Computed values

| compound | symmetry | system | expt. | functional | computed energy band gap [eV] |
|---|---|---|---|---|---|
| wurtzite GaP | P63mc | (10-10) surface, 10.1 Å film | GaP (P63mc): band gap 2.19 eV (nanostructure, film, 10 K, photoluminescence excitation) | HSE06@PBE | 2.17 |
| AlBN2(11-20) surface | P3m1 | 4.3-Å-thick slab | - | HSE06@PBE | 3.19 |
| BeGePAs | R3m | (11-20) surface, 7.5 Å film | - | DFT (PBEsol) | 0.26 |
| Ag2Ti3TeP6O24 | R3 | - | - | LDA+U | 2.37 |
| PtInGa | F-43m | (110) surface, 11.1 Å film | - | DFT (PBE) | 0.00 |
| IrGa3(100) surface | P42/mnm | 6.5-Å-thick slab | - | DFT (PBEsol) | 0.00 |
| CoNi4(001) surface | C2/m | 10.5-Å-thick slab | - | WC | 0.00 |
| ZnGa2S4 | I-42m | - | - | HSE06+D4 | 3.16 |
| TiMoAl4(001) surface | C2/m | 18.1-Å-thick slab | - | optB88-vdW | 0.00 |
| zinc-blende InP | F-43m | - | band gap 1.35 eV (sphalerite, at Γ) | B3PW91 | 1.54 |
| BaSr2O3 | P-3m1 | (10-10) surface, 12.8 Å film | - | HSE06@PBE | 1.82 |
| BeZnSTe | R3m | (11-20) surface, 5.9 Å film | - | HSE06@PBE | 2.21 |